Calculated properties

rutile O₂V in P4₂/mnm, tetragonal | WC (remark: doubtful: it includes the strain energy of another functional's geometry) | E_form -2.44 eV per atom; vs measured: formation enthalpy = -713 kJ/mol (tetragonal)
tetragonal FeGe₄Mn in I422, tetragonal | PBEsol | a-axis length 5.839 Å | c-axis length 4.894 Å | D_calc 7.987 g/cc | mean nearest-neighbour (NN) spacing 2.496 Å
rhombohedral BrMg₂P in R3m, rhombohedral | SevenNet-l3i5+D3(BJ) (machine-learned potential) | compression modulus 44 GPa
zinc-blende GaP in F4̄3m, cubic | PET-MAD-S 1.6 (machine-learned potential) | volume 20.2 Å3/atom; vs measured: volume = 20.24 Å³/atom (diffraction)
hexagonal CGe in P6₃/mmc, hexagonal, at 2 GPa | rSCAN | calculated smallest direct gap 0.546 eV
orthorhombic GeSi₃Ta₂Ti₂ in Pmm2, orthorhombic, +3.6% biaxial strain in the (001) plane, other dimensions held | PBEsol | electronic DOS in a window of about ±0.2 eV centered on the Fermi energy 0.576 states/eV per atom | E(ε) − E(0) 47.95 meV per atom | mean in-plane stress σ∥ (positive = tensile) 12.72 GPa
trigonal SSeW in P3̄m1, trigonal | LDA | calculated energy gap 0.81 eV; vs measured: SSeW (P3m1): optical gap = 1.89 eV (film, 1 layer, 4 K, reflectance contrast and photoluminescence)
orthorhombic ordered Hf₀.₇₅Zr₀.₂₅O₂ in Amm2, orthorhombic | HSE06@PBE | calculated energy gap 6.38 eV
tetragonal Ni₉SbSn₂ in I4/mmm, tetragonal, +1.5% uniaxial strain along [100] | PBE | volume 13.1 Å3/atom
orthorhombic CO₈Si₃ in Fmm2, orthorhombic | HSE06@PBE | calculated smallest direct gap 7.242 eV
cubic Cl₆Cs₂InNa in Fm3̄m, cubic | LDA | volume 26.9 Å3/atom
ZnSiO3 in Imm2 | PBEsol | CBM effective mass 0.33 m₀
Ti2CGe MAX phase in P63/mmc, -1.5% uniaxial strain along [0001] | LAK | calculated energy gap 0.00 eV; vs measured: unstrained Ti2CGe (P63/mmc): band gap = 0 eV (a metal, no gap)
InAl3As4 in Amm2 | PBEsol0 | calculated energy gap 2.42 eV
HgSO4 in F-43m | MACE-MPA-0 (machine-learned potential) (remark: without LO-TO splitting) | highest phonon wavenumber at q = 0 (without LO–TO splitting) 1044 cm⁻¹
orthorhombic F₁₁VZr₂ in Ibam, orthorhombic | PBE+U | a-axis length 7.885 Å | cell parameter along the b axis 9.719 Å | c-axis length 10.37 Å